According to HSE06, BaNiSO (space group Cmcm) has a cell volume per atom of 18.7 A^3/atom.

According to GGA-PBEsol, Rb2In2SiGe3O12 (space group P1) (remark: without LO-TO splitting) has a maximum zone-center phonon frequency (no LO-TO splitting) of 942 cm^-1.

At the HSE06 level, Zr8In (space group I4/mmm) shows a calculated E_gap of 0.00 eV.

According to GGA-PBEsol, Fe5Ga (space group Cmmm) has a lowest Γ-point phonon frequency excluding acoustic modes (imaginary reported as negative) of 99.31 cm^-1.

According to r²SCAN, KRbNa₂Cd₂Te₄ (space group C222) has an avg. distance from K to its 8 NNs of 3.948 Å.

At the LDA level, MgYCo₄ (space group F-43m) (remark: doubtful) shows a cell volume per atom of 13.0 A^3/atom.

At the HSE06 level, FeNi₄ (space group Immm) shows a cell volume per atom of 11.3 A^3/atom.

At the HSE06 level, Zr3Zn (space group I4/mmm) shows a calculated E_gap of 0.00 eV.

According to HSE06, LaScAl₂ (space group Fm-3m) (constrained to the LaScZn₂ lattice) has a mean density of states in a window of roughly ±0.2 eV centred on EF of 0.299 states/eV per atom and an average Fermi velocity of 5.611 10⁵ m/s.

According to PET-OMAD-S (machine-learned potential), bismuth orthoarsenate (BiAsO₄) (space group I4₁/a) has a cell volume per atom of 12.7 A^3/atom. In the lab, BiAsO4 (I41/a) shows a volume of 12.58 Å³/atom (diffraction).

At the ωB97X level, RbSnP (space group P3m1) shows a calculated minimum vertical band gap of 5.244 eV.

At the r²SCAN level, La₂Rh₃Al (space group R-3m) shows a phonon-limited in-plane resistivity ρab at 300 K of 28.53 micro-ohm cm, a phonon-limited resistivity along the c axis at 300 K of 22.96 micro-ohm cm, an e-ph coupling constant of 0.320 and an electronic MFP λe (T = 300 K) of 8.079 nm.